DFT results

crystal, space group, theory, remark, theoretical energy band gap [eV], expt.
PrIrI, "P-3m1, no. 164", r2SCAN+rVV10, 4f levels left out, 0.0, -
Lu2O2S, "P-3m1, no. 164", HSE06 hybrid DFT, -, 4.2, "band gap 4.48 eV (powder, diffuse reflectance)"
Ba3SnO4, "Pmn2_1, no. 31", evGW0, -, 3.7, -
Ag2SnSeS2, "Cmc2_1, no. 36", DD-RSH-CAM with spin-orbit coupling, -, 1.3, -
Ag2TiO3, "C2/c, no. 15", DD-r2SCANH with spin-orbit coupling, -, 2.9, -
Cu2BeGeSe4, "I-42m, no. 121", HSE06 hybrid DFT, -, 0.7, -
Mg2Al2Se5, P-3m1, QSGW, -, 3.2, -
La6WO12, R-3, DD-r2SCANH with spin-orbit coupling, -, 5.3, -
MgCd2O3, "Cmc2_1, no. 36", HSE06 hybrid DFT, -, 2.3, -
WSi15F64, "P-43m, no. 215", rev-vdW-DF2, -, 1.6, -
In4SnSe8, "I-4, no. 82", G0W0 with spin-orbit coupling, -, 1.8, -
HgIn4P4S, "R3m, no. 160", HSE06 hybrid DFT, -, 1.1, -
CdSb2O6, "P-31m, no. 162", r2SCAN meta-GGA, -, 2.4, "optical gap 3.48 eV (at an unstated temperature, from a diffuse-reflectance Tauc plot, on a powder)"
Hg8Zn3NiSe12, "P1, no. 1", r2SCAN+rVV10, -, 0.0, -
Mg7ZnGa16Si8As32, I-42m, r2SCANh, -, 1.7, -
PbIn26N27, F-43m, r2SCANh, -, 0.0, -
CrP2O7, "P2_1, no. 4", r2SCAN+U+rVV10, -, 0.6, -
Li16Ta15NbO48, "Cm, no. 8", r2SCANh, -, 4.0, -
rock-salt MgS, -, GW (G₀W₀@r2SCAN), -, 4.8, -
RuRh, P-6m2, r2SCAN meta-GGA, -, 0.0, -
Sr3Al2O6, "P2_1/c, no. 14", r2SCAN+rVV10, -, 3.5, Sr3Al2O6 (Pa-3): band gap 6.3 eV
α-quartz GeO2, -, r2SCAN+rVV10, -, 4.2, "band gap 6.6 eV (hexagonal, quartz type)"
SrMg8Cd7Te4Se12, "P1, no. 1", HSEsol, -, 2.4, -
Ag8In8Te15S, "C2, no. 5", HSEsol, -, 1.0, -
NiZnAl4, "I4_1/amd, no. 141", r2SCAN meta-GGA, -, 0.0, -
Cu2HgSiSe2S2, "C2, no. 5", HSE06 hybrid DFT, -, 1.2, -
scheelite SrWO4, I41/a, HSE06 hybrid DFT, -, 6.1, -
K4P2O7, "P6_3/mmc, no. 194", HSE06 hybrid DFT, -, 5.4, -
RbNaTiO3, "C2/c, no. 15", DD-r2SCANH with spin-orbit coupling, -, 7.1, -
LiLaO2, "P2_1/c, no. 14", DD-RSH-CAM with spin-orbit coupling, -, 6.4, -
AuBi2, "P-3m1, no. 164", r2SCAN+D4, -, 0.0, -
La2Ir2In, C2/c, r2SCAN meta-GGA, -, 0.0, -